Simulation summary

DFT (PBE) run on B2 CoHf finished: mean Fermi speed = 3.884 10⁵ m/s, maximum atom-resolved spin moment = 0.986 μB
PBE0@PBE run on SiBr4 [P21/c], at 1 GPa finished: theoretical direct band gap = 6.225 eV
WC run on molybdenum disulfide (MoS2), nanosheet, in-plane strain: -2.4%, biaxial finished: elastic strain energy = 19.43 meV per atom, average in-plane stress (tensile positive) = -4.556 N/m
MACE-MPA-0 (machine-learned potential) run on bismuth dioxide (BiO2) [I41/amd] finished: volume per atom = 18.0 Å3/atom [experiment: BiO2 (P21/m): volume 23.80 Å³/atom (298 K, diffraction)]
optB88-vdW run on HfSSe [P3m1] finished: theoretical direct band gap = 1.592 eV
HSE06 hybrid DFT run on HgZnSiSe4 [I-4] finished: theoretical band gap = 2.13 eV
DFT (PBE) run on Ti2V2Si3Ge [Pm], +1% uniaxial strain parallel to [010] finished: electronic density of states near the Fermi level (within about 0.2 eV) = 0.732 states/eV per atom, elastic strain energy = 0.721 meV per atom, uniaxial tensile stress (negative in compression) = 1.614 GPa
DFT (PBEsol) run on ZrPtSi2 [Pmn21], +3% equibiaxial strain in (001), other strain components zero finished: theoretical band gap = 0.00 eV
PET-OMAD-S (machine-learned potential) run on InGaN2 [P3m1], +1.5% (0001) biaxial strain finished: volume per atom = 13.7 Å3/atom
CHGNet 0.3.0 (machine-learned potential) run on HfTi3O8 [Cmmm], +1.5% (010) biaxial strain finished: elastic strain energy = 8.130 meV per atom, mean in-plane stress σ_∥ (positive = tensile) = 7.514 GPa
DFT-LDA run on GeSc2Se2Te2 [Imm2] finished: volume per atom = 24.5 Å3/atom
DFT (PBEsol) run on HfTiCSi [Pmn21], -2.4% biaxial strain in the (001) plane finished: electronic density of states near the Fermi level (within about 0.2 eV) = 0.318 states/eV per atom, elastic strain energy = 20.66 meV per atom, mean in-plane stress σ_∥ (positive = tensile) = -10.77 GPa
WC run on β-NiMn, +1.5% shear, axes [001] and [110] finished: net magnetization = 2.17 μB per atom
DFT (PBE) run on Li16Sb2N8O [R-3], under 3 GPa finished: harmonic mean of the directional hole effective masses = 0.836 m0
PBE+D3 run on Ge2Si9C [P3m1], +1.6% equibiaxial strain in (0001), other strain components zero finished: electronic density of states near the Fermi level (within about 0.4 eV) = 0.079 states/eV per atom, elastic strain energy = 6.485 meV per atom, mean in-plane stress σ_∥ (positive = tensile) = 3.232 GPa
EAM (force field) run on Ni2Cu3 [C2/m] (remark: without LO-TO splitting) finished: highest Γ-point phonon frequency = 267 1/cm
DFT (PBE) run on PtMnSi [F-43m] finished: net magnetization = 1.02 μB per atom [experiment: PtMnSi (orthorhombic TiNiSi-type, Pnma): saturation moment per atom 1 μB (in a saturating field, 2 K, pulsed-field magnetisation up to 600 kOe)]
EAM (force field) run on NiAgCu2 [I-4m2], -2.4% uniaxial strain parallel to [110] finished: elastic strain energy = 1.927 meV per atom, uniaxial tensile stress (negative in compression) = -2.168 GPa
DFT (PBEsol) run on PbTiO3 [P63/mmc] finished: theoretical band gap = 1.93 eV
DFT (PBE) run on TiMoN2 [R-3m] finished: formation energy from the elements = -0.95 eV atom⁻¹
DFT (PBE) run on MgIn2N2F2 [F-43m] finished: formation energy from the elements = -0.91 eV atom⁻¹
DFT (PBE) run on Cr4TiCN4 [P3m1] finished: net magnetization = 0.11 μB per atom
DFT (PBEsol) run on Sc3GaAlN5 [Cm] finished: theoretical band gap = 0.71 eV
PBE+D3 run on InGaO3 [Cm], -3% uniaxial strain along [010] finished: volume per atom = 12.3 Å3/atom [experiment: unstrained InGaO3 (P63/mmc): volume 11.42 Å³/atom (diffraction)]